DFT results

formula	symmetry	system	theory	remark	result	experiment
FeCoPtNi	Pmmm, no. 47	-	EAM (force field)	-	Voigt–Reuss–Hill shear modulus 51.76 GPa; modulus of elasticity (Hill average) 142.1 GPa; VRH Poisson's ratio 0.372; v_L (polycrystal) 4.417 km/s; isotropic aggregate V_S 1.992 km/s; elastic Debye temperature θ_D 294.4 K	-
Hf2ZrTiO8	P2, no. 3	-	GGA-PBE	-	unit-cell parameter a 5.601 Å; b 5.607 Å; lattice constant c 5.927 Å; theoretical density 6.313 g/cm3; average distance from each atom to its closest neighbor 2.020 Å; ∠(a, c) of the conventional cell 118.1 °	-
Li2CdMn3O8	R-3m, no. 166	ε_biax = +3% in the (11-20) plane	r²SCAN	-	magnetic moment per atom 0.64 μB/atom	-
cadmium zirconate (CdZrO3)	R3c, no. 161	ε_biax = -0.5% in the (10-10) plane	AM05	-	harmonic mean of the directional hole effective masses 2.259 m₀; strain energy per atom 0.465 meV per atom; ⟨σ_∥⟩ (tension positive) -1.162 GPa	-
InGa2N3	P3m1, no. 156	-	GGA-PBE	-	unit-cell parameter a 3.335 Å; lattice constant c 16.41 Å; theoretical density 6.226 g/cm3; average distance from each atom to its closest neighbor 1.993 Å	-
Fe2HgCd	Fm-3m, no. 225	-	GGA-PBE	not the ground state	theoretical density 10.54 g/cm3; average distance from each atom to its closest neighbor 2.790 Å; unit-cell parameter a 6.443 Å; average Fe-site bond length (8 nearest neighbors) 2.790 Å	-
ScCa2TaO6	Pmm2, no. 25	-	MACE-MPA-0 (machine-learned potential)	-	Voigt–Reuss–Hill shear modulus 48.53 GPa; modulus of elasticity (Hill average) 125.8 GPa; VRH Poisson's ratio 0.296; v_L (polycrystal) 5.843 km/s; isotropic aggregate V_S 3.146 km/s; elastic Debye temperature θ_D 437.9 K	-
cubic potassium niobate	-	ε_[111] = +2.4%, uniaxial	LDA	-	lowest ω_opt(Γ) (< 0 if imaginary) -149.1 cm-1	-
MgZn5Te6	R3, no. 146	-	GGA-PBEsol	-	electron effective mass 0.10 m₀	-
RuRh	R-3m	-2.25% biaxial strain in the (11-20) plane, other dimensions held	GGA-PBEsol	doubtful: the average over energy may be far from the value at the Fermi level itself, and can even change the other way	average DOS within approximately ±0.2 eV of the Fermi level 0.969 states/eV per atom	-
Y4AgNiO8	Cmmm, no. 65	-	PBE+U	-	V/N 13.2 Å3/atom	-
Bi8Se3Te	P3m1	-	LDA	-	V/N 30.8 Å3/atom	-
CuAu-ordered GaAlAs2	P-4m2	-	GGA-PBE	-	unit-cell parameter a 4.062 Å; lattice constant c 5.732 Å; theoretical density 4.328 g/cm3; average distance from each atom to its closest neighbor 2.483 Å; distance from arsenic to the closest atom in its first coordination shell 2.480 Å; distance from arsenic to the furthest atom in its first coordination sphere 2.491 Å	-
Ba2ZrPbO6	Fm-3m, no. 225	-	optB88-vdW	-	electron effective mass 0.37 m₀	-
CuNiF3	R-3c, no. 167	-	PBE+U	-	unit-cell parameter a 5.392 Å; lattice constant c 13.91 Å	-
Mg2SnSiN4	I-4	at 8 GPa	GGA-PBEsol	-	V/N 11.6 Å3/atom	-
Al2SbAs	P-4m2, no. 115	-	HSE06@PBE	-	calculated bandgap 1.31 eV	-
CaMgNH	I41md, no. 109	ε_biax = -0.75% in the (100) plane	GGA-PBE	-	lattice constant c 10.04 Å; theoretical density 2.455 g/cm3; average distance from each atom to its closest neighbor 2.212 Å; distance from calcium to the closest atom in its first coordination shell 2.304 Å; distance from calcium to the furthest atom in its first coordination sphere 2.659 Å; out-of-plane strain ε_⊥ for the (100) orientation 0.345 %	-
Yb	P63/mmc	-	LDA	-	mean carrier speed at the Fermi energy 2.531 10⁵ m/s; ΔE vs. BCC 15.78 meV per atom	-
PbGeCSe	P3m1, no. 156	-	rev-vdW-DF2	-	average DOS within approximately ±0.2 eV of the Fermi level 0.346 states/eV per atom; mean carrier speed at the Fermi energy 7.930 10⁵ m/s	-
InGaSe2	R3m, no. 160	-	HSE06@PBE	-	calculated E_g^dir 0.963 eV	-
YScInN3	P3m1, no. 156	[11-20], [0001] shear strain component = +1.2%	GGA-PBE	doubtful	electron effective mass 0.49 m₀	-
CsCl-type MgLa	-	-	r²SCAN	-	V/N 31.4 Å3/atom	volume = 31.05 Å³/atom (diffraction)
CaMgZnN2	P2/c, no. 13	-	GGA-PBE	-	B_0 109 GPa	-